Computed values

Task: estimate the r2SCAN+rVV10 result for HfTiSiGe [Pmmm] (1 + 1 superlattice).
Answer: ΔHf -0.48 eV per atom

Q: What does GGA-PBE give for TaWS4 [P-6m2, No. 187] (remark: doubtful: it includes the strain energy of another functional's geometry)?
A: The ΔHf is -0.99 eV per atom.

Q: What does GGA-PBEsol give for ordered Cd0.5Zn0.5S [P3m1, No. 156]?
A: The ΔHf is -0.70 eV per atom.

Task: estimate the MACE-MPA-0 (machine-learned potential) result for Ba2TaSnO6 [R-3m, No. 166] ((2,2) superlattice).
Answer: ΔHf -2.71 eV per atom

Task: estimate the rev-vdW-DF2 result for MoVTeSSe2 [P3m1, No. 156] ((1,1) superlattice).
Answer: ΔHf -0.65 eV per atom

Q: What does revTPSS give for TiVGe2 [Immm, No. 71] (remark: doubtful: it includes the strain energy of another functional's geometry)?
A: The ΔHf is -0.44 eV per atom.

Task: estimate the MS2 result for Re4S2Se5Te [P3m1, No. 156] (remark: doubtful: it includes the strain energy of another functional's geometry).
Answer: ΔHf -0.06 eV per atom

Task: estimate the MACE-MPA-0 (machine-learned potential) result for CrB-type nickel monoboride.
Answer: ΔHf -0.25 eV per atom
Experimentally, NiB (Cmcm) has a formation enthalpy of -46 kJ/mol, or -0.2384 eV/atom (quoted from thermochemical reference data).